First-principles data

Compound; Symmetry; lab value; Method; Remark; Result
β-gallium oxyhydroxide; -; -; G0W0@r²SCAN (with r²SCAN's spin-orbit coupling added); -; "computed least direct gap by G0W0 with spin-orbit coupling 5.96 eV; computed excess of the least direct gap over the band gap by G0W0 with spin-orbit coupling 0.00 eV"
MgIn2SnN4; I-42m; -; the RPA on formation and cohesion (on r²SCAN's orbitals); from fcc In and white Sn; formation energy by the RPA -0.252 eV per atom
BaMg2(PO4)2; P-3; -; derived from AFQMC on cohesion (with the RPA's size correction); -; correlation contribution to the cohesive energy 1.82 eV per atom
Cs4SiS4; P42/nmc; -; DFT-r2SCAN; -; computed band gap 3.14 eV
MoBe3(10-11) surface; R-3m; -; DFT-r2SCAN; -; surface energy 3.13 J/m2
LiMo2O4; Imm2; -; DFT-HSE06; -; formation energy -1.91 eV/atom
D88 Zr5Si3(11-22) surface; -; -; DFT-r2SCAN; -; surface energy 1.91 J/m2
Mn2CoGe; Imm2; -; DFT-r2SCAN; -; "shear modulus 44 GPa; Young's modulus 117 GPa"
AlAsO4; I-4; -; DFT-HSE06; -; computed least direct gap 6.61 eV
Bi2Ge2Se5; P-3m1; -; HSE06+D3; -; formation energy -0.32 eV/atom
Mn2Fe3Cr(PO4)6; P1; -; DFT-HSE06; -; "Young's modulus in HSE06 140 GPa; shear modulus 53.2 GPa; bulk modulus in HSE06 128 GPa"
K2LiMnH6; P-3m1; -; DFT-r2SCAN; -; volume 13.4 Å³/atom
AgZn2GaSe4; I-42m; -; a learned potential, at 300 K with vibrations, on a structure that the potential relaxed and DFT didn't; -; volume at 300 K with vibrations by a learned potential 23.52 Å³ per atom
K6MgTe4; P63mc; -; r²SCAN+rVV10; -; net magnetic moment 0.00 μB/atom
cobalt sulfarsenide; Pmn21; CoAsS (Pca21): volume = 14.49 Å³/atom (diffraction); DFT-r2SCAN; -; volume 14.7 Å³/atom
Cd5Te4S; R3m; -; HSE06+D3; -; computed band gap 1.19 eV